{"compound": "Sr₄La₂Bi₂Mg₃NiTa₄O₂₄", "space_group": "P1̄", "method": "r2SCAN meta-GGA", "cell volume per atom [A^3/atom]": 13}
{"compound": "orthorhombic perovskite cupric selenite", "method": "r2SCAN+U", "cell volume per atom [A^3/atom]": 12, "experiment": "CuSeO3 (P-1): volume 13.20 Å³/atom (diffraction)"}
{"compound": "potassium metaniobate", "space_group": "P2₁/c", "method": "GGA-PBEsol", "cell volume per atom [A^3/atom]": 16, "experiment": "KNbO3 (P4mm): volume 12.98 Å³/atom (diffraction)"}
{"compound": "SrNiIrGaGe", "space_group": "P4/nmm", "method": "r2SCAN meta-GGA", "cell volume per atom [A^3/atom]": 18}
{"compound": "BaSr₂CuSbTe₂", "space_group": "P6₃/mmc", "method": "r2SCAN+rVV10", "cell volume per atom [A^3/atom]": 33}
{"compound": "caesium platinide", "space_group": "P6₃/mmc", "method": "r2SCAN+rVV10", "cell volume per atom [A^3/atom]": 36}
{"compound": "W₇S₃₀", "space_group": "P1", "method": "HSE06+D3", "cell volume per atom [A^3/atom]": 21}
{"compound": "Ac₂Ni₂Ga", "space_group": "Immm", "method": "r2SCAN meta-GGA", "cell volume per atom [A^3/atom]": 23}